| Crystal | Symmetry | System | measured | Functional | Remark | ω_max(Γ) [cm⁻¹] |
|---|---|---|---|---|---|---|
| SiGe | #187 | under uniaxial strain of +2% in the [11-20] direction, other dimensions fixed | Si0.5Ge0.5 (diamond-type random alloy, Fd-3m): highest zone-centre phonon = 490 cm⁻¹ (film, 300 K, Raman scattering) | PET-OMat-S (machine-learned potential) | without LO-TO splitting | 443 |